DFT results

We ran PBE on a (11-20)-oriented surface of Ga2Al3As4Sb [R3m, No. 160] (thickness t = 4.1 Å) and found that its calculated Eg^dir is 1.731 eV. Measurements on Ta2O5 (Amm2) find a band gap of 4.0 eV (powder, diffuse reflectance). When tantalum pentoxide (Ta2O5) [Cmmm, No. 65] is calculated with PBE, the calculated Eg^dir is 2.972 eV. Measurements on bulk GaN (zincblende, F-43m) find a band gap of 3.24 eV (300 K, direct). When a (110)-oriented surface of zinc-blende gallium nitride [F-43m, No. 216] (thickness t = 8.0 Å) is calculated with HSE06@PBE, the calculated Eg^dir is 2.645 eV. Measurements on bulk ZnS (zincblende, F-43m) find a band gap of 3.68 eV (300 K). We ran r²SCAN on a (110)-oriented surface of sphalerite (zinc sulfide) (thickness t = 3.9 Å) and found that its calculated Eg^dir is 3.331 eV. We ran HSE06@PBE on an atomically thin sheet of GeSb2SeTe3 [R3m, No. 160] (1 layer thick) and found that its calculated Eg^dir is 1.225 eV. We ran HSE06@PBE on an atomically thin sheet of MoSTe [Cm, No. 8] (1 layer thick) and found that its calculated Eg^dir is 1.913 eV. In the lab, bulk SiO2 (P42/mnm) shows an optical gap of 8.75 eV (single crystal, 290 K, optical absorption threshold). We ran HSE06 on a (110)-oriented surface of orthorhombic tridymite (silica) [C2221, No. 20] (thickness t = 4.4 Å) and found that its calculated Eg^dir is 7.236 eV. In experiments on bulk SnO2 (rutile, P42/mnm), the band gap is 3.5 eV. When the (001) surface of rutile SnO2 [P42/mnm] (9.7 Å film) is calculated with HSE06@PBE, the calculated Eg^dir is 2.017 eV. We ran PBE+D3(BJ) on Hf4ZrS10 [C2/m] and found that its calculated Eg^dir is 0.906 eV. We ran PBE0@PBE on an atomically thin sheet of Sb4SeTe5 [Cm, No. 8] (1 layer thick) and found that its calculated Eg^dir is 1.726 eV. Measurements on bulk GeO2 (hexagonal, quartz type, P3121) find a band gap of 6.6 eV. When a (0001)-oriented surface of hexagonal germanium dioxide (thickness t = 11.3 Å) is calculated with HSE06@PBE, the calculated Eg^dir is 4.977 eV. In experiments on bulk C (diamond, Fd-3m), the smallest direct gap is 7.3 eV (Γ25'v to Γ15c). When a (10-10)-oriented surface of hexagonal diamond (carbon) (slab thickness 8.7 Å, H-passivated) is calculated with PBE0@PBE, the calculated Eg^dir is 3.539 eV. We ran r2SCAN+rVV10 on an atomically thin sheet of CdBrI [P3m1, No. 156] (4-layer) and found that its calculated Eg^dir is 2.107 eV. In experiments on bulk Sc2O3 (bixbyite, Ia-3), the band gap is 6.3 eV. When a (0001)-oriented surface of A-type scandium oxide (thickness t = 5.6 Å) is calculated with PBEsol, the calculated Eg^dir is 3.969 eV. We ran HSE06@PBE on a (11-20)-oriented surface of indium aluminum nitride In3AlN4 [P3m1, No. 156] (thickness t = 3.4 Å) and found that its calculated Eg^dir is 2.398 eV. Measurements on bulk In2Ge2O7 (C2/m) find a band gap of 4.43 eV. When a (110)-oriented surface of thortveitite-type indium germanate (thickness t = 5.3 Å) is calculated with HSE06@PBE, the calculated Eg^dir is 3.328 eV.